Calculated properties

formula, space group, case, method, remark, result, observed
ThAs2, P4/nmm, -, DFT (r2SCAN), -, lattice constant a 4.106 Å; cell length c 8.624 Å; mass density 8.721 g cm⁻³; mean NN distance 2.960 Å, "a = 4.09, c = 8.57 Å (Fe2As type)"
Y3Co7B2, P63/mmc, -, DFT (PBE), -, lattice constant a 5.062 Å; cell length c 14.14 Å, -
Sn2SSe, Amm2, -0.5% biaxial strain in the (001) plane, rev-vdW-DF2, -, lattice constant a 4.173 Å; b 4.165 Å; cell length c 11.63 Å; mass density 5.723 g cm⁻³; mean NN distance 2.675 Å; min. Se–1NN distance 2.743 Å, -
BaCaTi2O6, "Pm, #6", external pressure of 8 GPa, DFT (PBEsol), -, lattice constant a 3.848 Å; b 5.478 Å; cell length c 5.497 Å; mass density 5.290 g cm⁻³; mean NN distance 2.033 Å; min. Ti–1NN distance 1.871 Å, -
Mo3Cr3Si2, "R32, #155", -, DFT (PBEsol), -, lattice constant a 6.627 Å; cell length c 8.106 Å; mass density 8.079 g cm⁻³; mean NN distance 2.399 Å, -
InScN2, "Pna21, #33", -2.4% uniaxial strain parallel to [100], DFT (PBEsol), -, lattice constant a 5.968 Å; b 7.121 Å; cell length c 5.528 Å; mass density 5.309 g cm⁻³; mean NN distance 2.100 Å; min. In–1NN distance 2.155 Å, -
Ti, Im-3m, -, DFT (PBE), -, lattice constant a 3.256 Å; mass density 4.605 g cm⁻³; mean NN distance 2.820 Å; d_min(Ti–any atom) 2.820 Å, "a = 3.307 Å (β), density = 4.32 g/cm³ (β, high-temperature phase, measurement temperature unclear)"
tausonite (SrTiO3), -, -, DFT (PBE), -, lattice constant a 3.938 Å; mass density 4.988 g cm⁻³; mean NN distance 2.132 Å, "a = 3.905 Å (cubic perovskite, bulk), density = 5.13 g/cm³ (isometric, single crystal)"
W2Mo2Se7Te, "P3m1, #156", under biaxial strain of +2% in the (0001) plane, PBE+D3(BJ), -, lattice constant a 3.371 Å; cell length c 25.57 Å; mass density 8.180 g cm⁻³; mean NN distance 2.562 Å; min. W–1NN distance 2.553 Å; distance from W to its farthest first-shell neighbor 2.554 Å, -
ScCuSTe, "Pmm2, #25", -, DFT (PBEsol), -, lattice constant a 3.935 Å; b 4.726 Å; cell length c 4.446 Å; mass density 5.387 g cm⁻³; mean NN distance 2.438 Å, -
CuPt-ordered GaAlAs2, "R3m, #160", +1.5% uniaxial strain parallel to [1-100], DFT (PBE), -, lattice constant a 4.110 Å; cell length c 19.87 Å; mass density 4.269 g cm⁻³; mean NN distance 2.490 Å; min. Ga–1NN distance 2.501 Å; distance from Ga to its farthest first-shell neighbor 2.513 Å, -
HgSn4S2Te3, I4mm, at 1 GPa, DFT (r2SCAN), -, lattice constant a 4.257 Å; cell length c 31.38 Å; mass density 6.556 g cm⁻³; mean NN distance 2.867 Å; d_avg (Hg site to first-shell neighbours) 3.014 Å, -
MgCdS2, "R-3m, #166", external pressure of 8 GPa, DFT (r2SCAN), -, lattice constant a 3.669 Å; cell length c 18.01 Å; mass density 4.764 g cm⁻³; mean NN distance 2.571 Å; min. Cd–1NN distance 2.649 Å; distance from Cd to its farthest first-shell neighbor 2.649 Å, -
Ba2HfTiO6, "P4/mmm, #123", external pressure of 8 GPa, DFT (PBE), -, lattice constant a 5.727 Å; cell length c 4.083 Å; mass density 7.402 g cm⁻³; mean NN distance 2.169 Å; mean Hf-site bond distance (CN = 6) 2.069 Å, -
alpha-Ta2C, P-3m1, -, DFT (PBEsol), -, lattice constant a 3.097 Å; cell length c 4.923 Å; mass density 15.18 g cm⁻³; mean NN distance 2.179 Å; min. Ta–1NN distance 2.179 Å; distance from Ta to its farthest first-shell neighbor 2.179 Å, "a = 3.1, c = 4.94 Å (CdI2 type (C6)), density = 15.1 g/cm³ (298 K)"
BaHg2Si2Se7, "Pc, #7", -, DFT (PBEsol), -, lattice constant a 7.108 Å; b 7.589 Å; cell length c 14.46 Å; mass density 5.484 g cm⁻³; mean NN distance 2.423 Å; angle between the a and c axes of the conventional cell 117.0 deg, -
W3ReS8, "P-6m2, #187", external pressure of 1.5 GPa, PBE+D3(BJ), -, lattice constant a 3.138 Å; cell length c 23.73 Å; mass density 8.162 g cm⁻³; mean NN distance 2.400 Å; mean W-site bond distance (CN = 6) 2.403 Å, -
NiGe, "Pm-3m, #221", -, DFT (PBE), -, lattice constant a 2.974 Å; mass density 8.292 g cm⁻³; mean NN distance 2.575 Å, -
GeSi5, "C2/m, #12", -2% uniaxial strain parallel to [010], DFT (PBEsol), -, lattice constant a 20.22 Å; b 3.801 Å; cell length c 6.739 Å; mass density 2.903 g cm⁻³; mean NN distance 2.351 Å; min. Si–1NN distance 2.341 Å, -
In2AlP2As, "P3m1, #156", external pressure of 6 GPa, DFT (r2SCAN), -, lattice constant a 4.014 Å; cell length c 9.888 Å; mass density 4.735 g cm⁻³; mean NN distance 2.422 Å; min. P–1NN distance 2.310 Å; distance from P to its farthest first-shell neighbor 2.502 Å, -
Na2EuIn4, Cmcm, -, PBE+U, -, lattice constant a 19.43 Å; b 7.090 Å; cell length c 6.093 Å, -
WMoO6, "Pmm2, #25", under biaxial strain of +2% in the (010) plane, DFT (PBEsol), -, lattice constant a 3.845 Å; b 7.445 Å; cell length c 4.023 Å; mass density 5.418 g cm⁻³; mean NN distance 1.824 Å; min. Mo–1NN distance 1.715 Å, -
berthierite (FeSb2S4), -, -, DFT (r2SCAN), doubtful, lattice constant a 11.31 Å; b 3.644 Å; cell length c 13.87 Å; mass density 4.966 g cm⁻³; mean NN distance 2.364 Å; min. S–1NN distance 2.249 Å, "a = 11.423, b = 3.765, c = 14.174 Å (diffraction, on the paper's own axes), density = 4.6 g/cm³ (berthierite)"
Pt2SSe3, "P3m1, #156", -, PBE+D3(BJ), -, lattice constant a 3.724 Å; cell length c 9.542 Å; mass density 9.549 g cm⁻³; mean NN distance 2.489 Å; min. Pt–1NN distance 2.444 Å; distance from Pt to its farthest first-shell neighbor 2.515 Å, -
Ni, -, -, DFT (PBEsol), -, lattice constant a 3.462 Å; mass density 9.393 g cm⁻³; mean NN distance 2.448 Å, "a = 3.52 Å, density = 8.9 g/cm³ (fibre)"
MgZnO2, "P3m1, #156", under biaxial strain of -1% in the (0001) plane, DFT (PBEsol), -, lattice constant a 3.231 Å; cell length c 15.61 Å; mass density 4.297 g cm⁻³; mean NN distance 1.966 Å; min. O–1NN distance 1.953 Å; distance from O to its farthest first-shell neighbor 1.985 Å, -
ScTiFeCo3, "P63/mmc, #194", -, DFT (PBE), -, lattice constant a 4.860 Å; cell length c 15.39 Å, -
Ba2Hf2Se3Te3, P-6m2, at 2 GPa, DFT (PBE), -, lattice constant a 7.424 Å; cell length c 6.410 Å; mass density 6.792 g cm⁻³; mean NN distance 2.933 Å; min. Hf–1NN distance 2.669 Å; distance from Hf to its farthest first-shell neighbor 3.343 Å, -
InGaPAs, "P3m1, #156", under biaxial strain of +3% in the (0001) plane, DFT (PBE), -, lattice constant a 4.248 Å; cell length c 13.48 Å; mass density 4.579 g cm⁻³; mean NN distance 2.519 Å; min. In–1NN distance 2.580 Å; distance from In to its farthest first-shell neighbor 2.685 Å, -
TaNbW2O8, "Cmmm, #65", -, DFT (LDA), -, lattice constant a 6.914 Å; b 6.962 Å; cell length c 5.586 Å; mass density 9.505 g cm⁻³; mean NN distance 1.986 Å, -
VW3, Cmmm, -, DFT (r2SCAN), -, lattice constant a 3.127 Å; b 4.463 Å; cell length c 8.750 Å; mass density 16.38 g cm⁻³; mean NN distance 2.663 Å; min. W–1NN distance 2.642 Å, -
In4N3As, Pmm2, at 20 GPa, DFT (PBEsol), -, lattice constant a 3.496 Å; b 7.273 Å; cell length c 4.933 Å; mass density 7.629 g cm⁻³; mean NN distance 2.129 Å; min. In–1NN distance 2.069 Å, -